Calculated properties

Q: What does HSEsol give for Ta3VO8 (P2/m, no. 10)?
A: The largest single-site spin moment (m_max) is 2.229 Bohr magnetons.

Q: What does GGA-PBE give for hexagonal BaTiS3 (P63/mmc) (-1% uniaxial strain along [1-100])?
A: The strain energy E_s is 0.549 meV per atom and the longitudinal stress in uniaxial tension (+) or compression (−) is -0.649 GPa.

Q: What does HSE give for PbHgTe2 (R-3m, no. 166) (at 1 GPa)?
A: The calculated band gap E_g is 0.00 eV.

Task: estimate the GFN1-xTB (tight binding) result for CuPt-ordered InP0.5As0.5.
Answer: lowest zone-centre optic mode frequency (negative when imaginary) 28.85 1/cm

Task: estimate the PBE+D3(BJ) result for NbMoSn2S8 (Pmm2, no. 25).
Answer: lattice parameter a 3.414 Å, lattice parameter b 11.62 Å, unit cell dimension c 6.171 Å, ρ 4.629 g cm⁻³, average nearest-neighbor distance 2.472 Å and d_min(Nb–first shell) 2.471 Å

Task: estimate the GGA-PBEsol result for Mg5ZnO6 (P31m, no. 157).
Answer: directional harmonic mean hole mass ⟨1/m_h*⟩⁻¹ 1.007 m₀

Task: estimate the GGA-PBEsol result for RbAlO2 (Fd-3m, no. 227) (+0.8% (111) biaxial strain).
Answer: lattice parameter a 8.108 Å, ρ 3.600 g cm⁻³, average nearest-neighbor distance 2.149 Å, d_min(Al–first shell) 1.748 Å, longest Al bond length in the first coordination shell 1.758 Å and strain perpendicular to the (111) plane -0.380 %
In experiments on unstrained RbAlO2 (Fd-3m), a = 7.91 Å (diffraction).

Task: estimate the GGA-PBEsol result for ordered Sn0.5Si0.5O2 (P2_1, no. 4) (uniaxial strain ε = +1.2% along [100]).
Answer: effective mass of electrons 0.53 m₀

Q: What does HSE06@PBE give for ordered ZnS0.75Te0.25 (Cm, no. 8) (-2% (001) biaxial strain)?
A: The calculated minimum direct energy gap is 1.694 eV.

Q: What does r²SCAN give for AgAu2Pt (F-43m, no. 216)?
A: The atomic volume is 17.0 Å3/atom.

Q: What does PET-OMat-S (machine-learned potential) give for ordered KCl0.5Br0.5 (R-3m, no. 166)?
A: The lowest zone-centre optic mode frequency (negative when imaginary) is 77.70 1/cm.

Q: What does GGA-PBEsol give for Ti4C3 (R-3m, no. 166) (+3% (10-10) biaxial strain, out-of-plane dimension fixed)?
A: The average nearest-neighbor distance is 2.097 Å, the d_min(C–first shell) is 2.063 Å and the longest C bond length in the first coordination shell is 2.274 Å.